We ran HSE06+BSE on rock-salt MgO (+1% uniaxial strain parallel to [111]) and found that its n at 589 nm including e–h interaction is 1.855. Experiment gives unstrained MgO (Fm-3m) a refractive index of 1.735 (at 589 nm).
We ran MACE-MPA-0 (machine-learned potential) on Ca2Cd3ZnO6 (C2) and found that its formation energy from the elements is -1.77 eV atom⁻¹.
We ran hybrid DFT (HSE06) on Mg₂CdS₂Se (#160) (P = 8 GPa) and found that its calculated direct gap E_g,dir is 2.836 eV.
When CdMg₃S₃Se (#8) is calculated with DFT (r2SCAN), the average high-frequency dielectric constant is 4.263 and the directionally averaged long-wavelength refractive index is 2.065.
We ran DFT (r2SCAN) on Ca₂BaSeO₆ (#148) ((0001) in-plane biaxial strain of +1%) (remark: without LO-TO splitting) and found that its ω_max(Γ) is 676 cm-1.
We ran r2SCAN+rVV10 on CuPd₂Fe (#123) and found that its average DOS within approximately ±0.2 eV of the Fermi level is 0.563 states/eV per atom, its avg. Fermi velocity v_F is 5.127 10⁵ m/s, its spin polarization P close to the Fermi level is -55.61 % and its largest atomic spin magnetic moment is 3.348 μB.
We ran PET-OMat-S (machine-learned potential) on Sn₄Se₃Te (#166) (remark: without LO-TO splitting) and found that its ω_max(Γ) is 153 cm-1.
We ran DFT (PBEsol) on La₂MgSr (#25) (remark: without LO-TO splitting) and found that its ω_max(Γ) is 175 cm-1.
We ran hybrid DFT (HSE06) on Al₃GaAsSb₃ (#38) (P = 1 GPa) and found that its min. optical phonon freq. at Γ (imag. as negative) is 50.87 cm-1.
When NbSi₂ (#63) (biaxially strained by +2.4% in the (001) plane, cell otherwise fixed) is calculated with DFT (r2SCAN), the min. optical phonon freq. at Γ (imag. as negative) is 92.94 cm-1.
We ran DFT (r2SCAN) on Pb2SnS2Te (P-3m1) and found that its lattice parameter a is 4.319 Å, its lattice constant c is 10.56 Å, its mass density is 7.055 g cm⁻³, its average distance from each atom to its closest neighbor is 3.012 Å, its shortest Sn nearest-neighbour distance is 2.950 Å and its longest Sn–neighbour distance in the first coordination sphere is 2.950 Å.
We ran r2SCAN+D3(BJ) on BaBi2O4 (C2/m) (+1.2% biaxial strain in the (100) plane) and found that its min. optical phonon freq. at Γ (imag. as negative) is 36.67 cm-1.